Computed values

## KSc2CuO4 [C2/m], at 4 GPa
PET-MAD-S 1.6 (machine-learned potential) results
volume per atom: 13.0 Å3/atom

## Co3Pt2Si10 [I4/mmm]
r2SCAN results
density: 6.835 g cm⁻³
mean nearest-neighbor separation: 2.324 Å
a: 3.789 Å
lattice constant c: 28.69 Å
⟨d_NN⟩ (Pt site, 8-fold coordination): 2.491 Å

## ordered In0.5Ga0.5Se [No. 31]
PBEsol0 results
calculated band gap: 1.91 eV

## Li1 Nb1 O2 S1 [No. 9], +0.75% biaxial strain parallel to (001)
r2SCAN results
calculated E_g^dir: 1.093 eV

## ordered GeS0.5Se1.5 [No. 5], -1% biaxial strain parallel to (100)
PBE results
a: 11.15 Å
unit cell dimension b: 6.007 Å
lattice constant c: 5.886 Å
density: 4.050 g cm⁻³
mean nearest-neighbor separation: 2.330 Å
shortest Ge–neighbor distance in the first coordination shell: 2.262 Å

## Hf3Ge3N8 [C2]
r2SCAN results
density: 8.265 g cm⁻³
mean nearest-neighbor separation: 1.886 Å
a: 9.564 Å
unit cell dimension b: 7.528 Å
lattice constant c: 6.695 Å
angle between the a and c axes of the conventional cell: 133.8 °

## NaNbO2 [P-3m1]
PBE results
volume per atom: 11.8 Å3/atom
experiment: NaNbO2 (P63/mmc): volume = 11.01 Å³/atom (diffraction)

## Ga4Te2SeS [P3m1]
SevenNet-0+D3(BJ) (machine-learned potential) results
lowest zone-center optical phonon frequency (negative if imaginary): 17.46 cm-1

## Ta3V3GaGe [R3], -1.5% biaxial strain in the (10-10) plane
PBEsol results
lattice constant c: 8.326 Å
density: 11.71 g cm⁻³
mean nearest-neighbor separation: 2.513 Å
shortest V–neighbor distance in the first coordination shell: 2.432 Å
longest V bond length in the first coordination shell: 3.264 Å
lattice strain Δd/d_0 of the (10-10) planes: 1.838 %

## Ge1 S4 Sb4 [No. 164]
rev-vdW-DF2 results
volume per atom: 24.8 Å3/atom

## Ge2 Ir1 Pt3 Si2 [No. 6], +3% biaxial strain parallel to (010)
PBEsol results
volume per atom: 15.6 Å3/atom

## Ba2 In1 O6 V1 [No. 123]
PBEsol results
bulk modulus: 141 GPa